Computed values

r2SCAN+D3(BJ) gives a free-standing 2D crystal of Pt2ZrS6 in C2/m, No. 12 (1 layer) a calculated lowest direct bandgap of 1.644 eV.
DFT-r2SCAN predicts that a (100)-oriented surface of ordered In0.25Ga0.25Al0.5P in I-42m, No. 121 (5.6 Å film) has a calculated lowest direct bandgap of 1.383 eV.
r2SCAN+D3(BJ) gives a (010)-oriented surface of SnGe4Si in Cm, No. 8 (8.2 Å film, hydrogen-capped) a calculated lowest direct bandgap of 1.398 eV.
HISS gives a (11-20)-oriented surface of Sr2AsCl in R-3m, No. 166 (4.5 Å film) a calculated lowest direct bandgap of 1.950 eV.
SCAN predicts that the (11-20) surface of BaVAsO6 in P312 (10.0 Å film) has a calculated lowest direct bandgap of 2.642 eV.
DFT-HSE06 gives MoYN3 in Ama2, No. 40 a calculated lowest direct bandgap of 2.341 eV.
N12-SX predicts that ordered Mg0.2Cd0.8S in I-4m2, No. 119 has a calculated lowest direct bandgap of 2.568 eV.
HISS predicts that a (11-20)-oriented surface of NaGeP in P63mc, No. 186 (3.6 Å film) has a calculated lowest direct bandgap of 1.757 eV.
DFT-PBEsol gives a (11-20)-oriented surface of CuLaS2 in P3m1, No. 156 (12.1 Å film) a calculated lowest direct bandgap of 1.749 eV.
DFT-r2SCAN predicts that the (100) surface of SrZnO2 in Pnma (8.7 Å film) (remark: doubtful: the cells may differ in a second way, such as a distortion that only some of them made, so their differences needn't come from the stated change) has a calculated lowest direct bandgap of 1.696 eV. Measurements on SrZnO2 (Pnma) find a band gap of 3.95 eV (nanostructure, optical absorption edge).
DFT-HSE06 predicts that the (101) surface of Rb2TiCl4Br2 in I4/mmm (11.7 Å film) has a calculated lowest direct bandgap of 3.232 eV.
DFT-HSE06 gives the (11-20) surface of Mg2Cd3SeTe4 in R3m (9.0 Å film) a calculated lowest direct bandgap of 2.469 eV.
DFT-HSE06 gives a (110)-oriented surface of AgScFr2Cl6 in Fm-3m, No. 225 (11.0 Å film) a calculated lowest direct bandgap of 4.565 eV.
r2SCAN+D4 gives the (010) surface of Ag3BrI2 in Imm2 (13.5 Å film) a calculated lowest direct bandgap of 1.952 eV.
HSE12s gives the (11-20) surface of In3Al2PSb4 in R3m (4.4 Å film) a calculated lowest direct bandgap of 2.056 eV.
HISS+SOC predicts that a (100)-oriented surface of Sn2Pb3S4Se in I4mm, No. 107 (6.2 Å film) (remark: doubtful: the cells may differ in a second way, such as a distortion that only some of them made, so their differences needn't come from the stated change) has a calculated lowest direct bandgap of 1.186 eV.
HISS+SOC gives the (100) surface of LaAgO in P4/nmm (6.0 Å film) a calculated lowest direct bandgap of 0.182 eV.
DFT-HSE06 gives ordered Cd0.25Hg0.75Te in R3m, No. 160 a calculated lowest direct bandgap of 0.190 eV.
DFT-HSE06 predicts that a (010)-oriented surface of ordered Mg0.5Cd0.5S0.5Se0.5 in Pmc21, No. 26 (21.5 Å film) has a calculated lowest direct bandgap of 2.676 eV.
HSE06+D3(BJ) gives a free-standing 2D crystal of AsP in P21/m, No. 11 (1 layer) a calculated lowest direct bandgap of 2.426 eV. In the lab, bulk P0.5As0.5 (alloy, Cmce) shows a band gap of 0.26 eV (absorption edge from polarised infrared reflection).
r2SCAN+D3(BJ) gives aluminium trichloride (AlCl3) in R-3, No. 148 a calculated lowest direct bandgap of 6.186 eV.
r2SCAN+D3(BJ)-ATM gives a (010)-oriented surface of ordered GaP0.6As0.4 in Cm, No. 8 (3.9 Å film) a calculated lowest direct bandgap of 2.253 eV. When GaP0.6As0.4 (alloy, F-43m) is measured, the smallest direct gap is 2.16 eV (polycrystal, 1e+17 carriers per cm³, 300 K, electroreflectance).
HSE12s predicts that a (10-11)-oriented surface of calcium zirconium trioxide (CaZrO3) in R-3, No. 148 (9.2 Å film) has a calculated lowest direct bandgap of 5.182 eV.
HISS gives a (100)-oriented surface of ordered YSc1.5Ga0.5N3 in C2/m, No. 12 (6.9 Å film) a calculated lowest direct bandgap of 2.359 eV.
DFT (LDA) gives a (100)-oriented surface of Rb4OBr2 in I4/mmm, No. 139 (13.5 Å film) a calculated lowest direct bandgap of 0.454 eV.
HSEsol gives a (110)-oriented surface of PbClBr in Pnma, No. 62 (5.9 Å film) a calculated lowest direct bandgap of 4.350 eV.
HSE12s gives ZnGeO3 in Pnma a calculated lowest direct bandgap of 4.507 eV.
N12-SX gives a (100)-oriented surface of ordered In0.6Al0.4P0.2As0.8 in Imm2, No. 44 (8.3 Å film) a calculated lowest direct bandgap of 2.012 eV.
DFT-HSE06 gives a (11-20)-oriented film of potassium hexafluoroiridate(V) (KIrF6) (about 8 Å thick (on the ordered crystal's own axes), with Br for the outermost F) (remark: doubtful: the cells may be in different spin or electronic states, so their differences needn't come from the stated change) a calculated lowest direct bandgap of 0.924 eV.
DFT-HSE06 predicts that a (100)-oriented surface of copper cadmium germanium sulfide (Cu2CdGeS4) in I-42m, No. 121 (5.5 Å film) has a calculated lowest direct bandgap of 1.700 eV. As measured, bulk Cu2CdGeS4 (orthorhombic wurtzite-like, Pmn21) has a band gap of 2.05 eV (quoted from earlier experiment).
r2SCAN+SOC gives PtSnTi2Se8 in C2/m, No. 12 (remark: doubtful: the gap is so narrow that the bands may be crossed or inverted) a calculated lowest direct bandgap of 0.375 eV.
HISS predicts that the (11-20) surface of Hg3Zn2Te5 in R3m (9.0 Å film) has a calculated lowest direct bandgap of 1.929 eV.